Ti3Co5 [Cmmm] / DFT (r2SCAN) / magnetization M 0.64 Bohr magnetons per atom
Ca5Si2N6 [C2/m] / r2SCAN+rVV10 / calculated band-gap energy 2.88 eV
TiP2S6 [Fdd2] / r2SCAN+rVV10 / mean atomic volume 24.8 Å^3/atom [lab value: volume 24.13 Å³/atom (diffraction)]
MoNi8 [I4/mmm] / DFT (r2SCAN) / incompressibility 235 GPa
chalcopyrite zinc silicon arsenide / r2SCAN+D4 / calculated band-gap energy 1.40 eV [lab value: band gap 1.7 eV]
PrSc15Mo8O48 (100) [Fmm2] / DFT (r2SCAN) / E_surf 0.88 J/m²
InF3 (indium fluoride) [C2/m] / a fit to the RPA's screening (on r2SCAN's bands) / range-separation parameter of the model dielectric function 1.40 Å⁻¹
BaCo2Si2 [I4/mmm] / DFT (r2SCAN) / mean atomic volume 18.7 Å^3/atom
MgCr2O4 [Fd-3m], (100) surface / RPBE / *COOH adsorption energy ΔE from RPBE -0.08 eV / *HCOO adsorption energy ΔE from RPBE -1.39 eV / difference in adsorption energies ΔΔE_ads(COOH − HCOO) at the RPBE level 1.319 eV
SmAuSb2 [P4/nmm] / r2SCAN+rVV10 / incompressibility 80 GPa
BaGa3Sn [I4mm] / r2SCAN+rVV10 / shear modulus 25 GPa / elastic modulus (E) 66 GPa
Ba2Mg5Pb3 [P-4m2] / DFT (r2SCAN) / enthalpy of formation -0.42 eV/atom